{"compound": "zirconium triselenide (ZrSe3)", "space_group": "P21/m, monoclinic", "experiment": "optical gap 1.25 eV (ZrSe3 type)", "method": "HSEsol", "calculated bandgap [eV]": 1.03}
{"compound": "monoclinic molybdenum dioxide", "method": "PBE+D3", "calculated bandgap [eV]": 0.00}
{"compound": "wurtzite magnesium telluride", "experiment": "band gap 3.49 eV (β, wurtzite, direct)", "method": "r2SCAN-L", "calculated bandgap [eV]": 3.02}
{"compound": "Al2Mo3O12", "space_group": "P21/c", "method": "DFT (r2SCAN)", "calculated bandgap [eV]": 4.27}
{"compound": "calcium metagermanate perovskite", "space_group": "Pnma, orthorhombic", "method": "revPBE", "calculated bandgap [eV]": 1.90}
{"compound": "CsTa3O12Se2", "space_group": "P-3m1, trigonal", "system": "based on the r2SCAN crystal structure", "method": "PBE0", "calculated bandgap [eV]": 4.94}
{"compound": "cubic magnesium germanide", "experiment": "band gap 0.55 eV (cubic)", "method": "revPBE+D3", "calculated bandgap [eV]": 0.12}
{"compound": "half-Heusler BiPdEr", "method": "hybrid DFT (HSE06)", "remark": "4f levels left out", "calculated bandgap [eV]": 0.00}
{"compound": "calcite-type zinc carbonate", "method": "rVV10", "calculated bandgap [eV]": 3.50}
{"compound": "bismuth copper oxyselenide (BiCuOSe)", "space_group": "P4/nmm, tetragonal", "experiment": "band gap 0.84 eV (tetragonal ZrSiCuAs-type, powder, UV-Vis-NIR diffuse reflectance)", "method": "r2SCANh", "calculated bandgap [eV]": 1.12}
{"compound": "CuBaTeF", "space_group": "P4/nmm, tetragonal", "experiment": "band gap 2.3 eV (P4/nmm, 298 K, bulk)", "method": "HSE06+D3", "calculated bandgap [eV]": 1.88}
{"compound": "1:2 ordered perovskite barium magnesium niobate", "method": "PBE+D3", "calculated bandgap [eV]": 2.87}